DFT results

formula  symmetry  system  theory  result  measured
GaAlBP3  Imm2, #44  -  EV93  calculated lowest direct bandgap 1.137 eV  -
ZnTe  P42/mnm  +1.5% shear strain between [110] and [001]  HSE06  calculated lowest direct bandgap 2.233 eV; 50th-percentile optical transition energy 5.360 eV; ΔE vs. the undeformed cell 0.404 meV per atom; shearing stress (τ) 0.277 GPa  unstrained ZnTe (F-43m): band gap 2.26 eV